DFT results

OFR2 predicts that chalcopyrite AgFeSe2 has an a-axis length of 5.829 Å and a c-axis length of 10.859 Å.
Measurements on Na3Sn2ClF6 (R-3c) find a = 5.741, c = 43.503 Å (296 K, X-ray diffraction). revPBE+D3 predicts that Na3Sn2ClF6 (R-3c, #167) has an a-axis length of 5.790 Å and a c-axis length of 43.217 Å.
When LiAlSi2O6 (C2/c) is measured, a = 9.474, b = 8.39, c = 5.219 Å (powder, 295 K, X-ray diffraction, on the paper's own axes). optB86b-vdW predicts that LiAlSi2O6 (C2/c, #15) has an a-axis length of 9.552 Å, a cell length b of 8.412 Å, a c-axis length of 5.248 Å and a β of 110.37 deg.
As measured, NbB2 (P6/mmm) has a = 3.09, c = 3.31 Å (C32). r2SCAN+D3 predicts that hexagonal niobium diboride has an a-axis length of 3.091 Å and a c-axis length of 3.305 Å.
Measurements on Pb5S2I6 (C2/m) find a = 14.338, b = 4.437, c = 14.552 Å (single crystal, single-crystal X-ray diffraction, on the paper's own axes). r2SCAN0 gives Pb5S2I6 (C2/m, #12) an a-axis length of 14.727 Å, a cell length b of 4.482 Å, a c-axis length of 14.806 Å and a β of 98.51 deg.
HSE06+D3 predicts that LiV3O8 (lithium trivanadate) (P21/m, #11) has an a-axis length of 6.536 Å, a cell length b of 3.525 Å, a c-axis length of 11.607 Å and a β of 104.60 deg.
Experiment gives Fe3Al (Fm-3m) a = 5.78 Å (face-centred cubic). BLYP predicts that D03-ordered triiron aluminide has an a-axis length of 5.807 Å.
vdW-DF-cx gives Na2ZnGe2S6 (Cc, #9) an a-axis length of 7.256 Å, a cell length b of 12.347 Å, a c-axis length of 11.423 Å and a β of 99.87 deg.
In experiments on Ag2PdO2 (Immm), a = 3.008, b = 4.555, c = 9.898 Å (diffraction, on the paper's own axes). r²SCAN predicts that Ag2PdO2 (Immm) has an a-axis length of 3.014 Å and a c-axis length of 9.951 Å.
Experimentally, BaCO3 (Pnma) has a = 6.434, b = 5.315, c = 8.904 Å (diffraction, on the paper's own axes). rev-vdW-DF2 gives witherite (BaCO3) (Pnma) an a-axis length of 6.350 Å, a cell length b of 5.338 Å and a c-axis length of 8.923 Å.
In experiments on CuAlO2 (R-3m), a = 2.858, c = 16.958 Å (delafossite). GGA-PBE predicts that delafossite copper(I) aluminate (R-3m, #166) has an a-axis length of 2.882 Å and a c-axis length of 17.094 Å.
As measured, CsGdZnTe3 (Cmcm) has a = 4.416, b = 16.715, c = 11.699 Å (153 K, diffraction, on the paper's own axes). HSEsol gives CsGdZnTe3 (Cmcm, #63) an a-axis length of 4.405 Å, a cell length b of 16.752 Å and a c-axis length of 11.676 Å.
Experiment gives LiGaO2 (Pna21) a = 5.406, b = 6.38, c = 5.013 Å (beta, orthorhombic, Pna2_1 setting, X-ray powder diffraction, on the paper's own axes). rev-vdW-DF2 predicts that LiGaO2 (lithium gallium oxide) (Pna21, #33) has an a-axis length of 5.429 Å, a cell length b of 6.388 Å and a c-axis length of 5.052 Å.
As measured, CoCO3 (R-3c) has a = 4.66, c = 14.979 Å (calcite structure, powder, 300 K, energy-dispersive XRD). r2SCAN+U predicts that spherocobaltite (cobalt(II) carbonate) has an a-axis length of 4.673 Å and a c-axis length of 14.861 Å.
Experimentally, Nd2Te3 (Pnma) has a = 12.186, b = 4.387, c = 11.869 Å (153 K, diffraction, on the paper's own axes). revPBE+D3 predicts that Nd2Te3 (neodymium sesquitelluride) (Pnma, #62) has an a-axis length of 12.194 Å, a cell length b of 4.347 Å and a c-axis length of 11.756 Å.
Experiment gives TiOs (Pm-3m) a = 3.08 Å (CsCl). AM05 gives CsCl-type TiOs an a-axis length of 3.057 Å.
Measurements on LaSi2 (I41/amd) find a = 4.31, c = 13.8 Å (β, α-ThSi2 type). HSE06+D3 predicts that alpha-ThSi2-type lanthanum disilicide has an a-axis length of 4.314 Å and a c-axis length of 13.311 Å.
Measurements on CaFe4Sb12 (Im-3) find a = 9.171 Å (skutterudite). PBE+U gives CaFe4Sb12 skutterudite an a-axis length of 9.493 Å.
Experiment gives SnTe (Fm-3m) a = 6.298 Å (cubic). r2SCAN+D3 gives rocksalt tin monotelluride an a-axis length of 6.327 Å.
In the lab, PtSn (P63/mmc) shows a = 4.1, c = 5.43 Å (NiAs type). rVV10 gives NiAs-type PtSn (P63/mmc) an a-axis length of 4.226 Å and a c-axis length of 5.583 Å.
Measurements on SrWO4 (I41/a) find a = 5.41, c = 11.92 Å (H0_4 type). PBE0 predicts that scheelite-type strontium tungstate has an a-axis length of 5.445 Å and a c-axis length of 11.965 Å.
When CePt (Cmcm) is measured, a = 3.884, b = 10.845, c = 4.516 Å (diffraction, on the paper's own axes). GGA-PBEsol gives CePt (Cmcm) an a-axis length of 3.795 Å and a c-axis length of 4.340 Å.
As measured, Ni2NbSn (Fm-3m) has a = 6.157 Å (experimental value quoted from Waki et al.). r2SCAN+rVV10 predicts that Heusler Ni2NbSn has an a-axis length of 6.130 Å.
Measurements on Nb3Sn (Pm-3n) find a = 5.289 Å (A15, stoichiometric composition). vdW-DF-cx predicts that A15 Nb3Sn (Pm-3n) has an a-axis length of 5.265 Å.
rVV10 gives cubic rubidium tetrahydroborate (F-43m, #216) an a-axis length of 6.860 Å.
As measured, Ca2MgSi2O7 (P-421m) has a = 7.843, c = 5.01 Å (akermanite (melilite type)). PBE+D3 predicts that åkermanite (dicalcium magnesium disilicate) has an a-axis length of 7.832 Å and a c-axis length of 4.997 Å.
In the lab, KH (Fm-3m) shows a = 5.71 Å (rock salt). LAK gives KH (Fm-3m) an a-axis length of 5.605 Å.
r²SCAN predicts that GaCl3 (gallium(III) chloride) (C2/m, #12) has an a-axis length of 12.616 Å, a cell length b of 6.997 Å, a c-axis length of 7.249 Å and a β of 126.79 deg.
Experimentally, Hf3N4 (I-43d) has a = 6.701 Å (Th3P4 type). HSE predicts that cubic hafnium(IV) nitride has an a-axis length of 6.697 Å.
In the lab, HgSO4 (Pmn21) shows a = 6.572, b = 4.778, c = 4.812 Å (diffraction, on the paper's own axes). r2SCANh gives HgSO4 (mercuric sulfate) (Pmn21, #31) an a-axis length of 6.613 Å, a cell length b of 4.783 Å and a c-axis length of 4.834 Å.
BEEF-vdW gives K2EuGeSe5 (P21/c) an a-axis length of 12.052 Å, a cell length b of 10.216 Å, a c-axis length of 9.061 Å and a β of 90.52 deg.
Experimentally, Bi12GeO20 (I23) has a = 10.146 Å (body-centred cubic). BLYP gives Bi12GeO20 (I23) an a-axis length of 10.550 Å.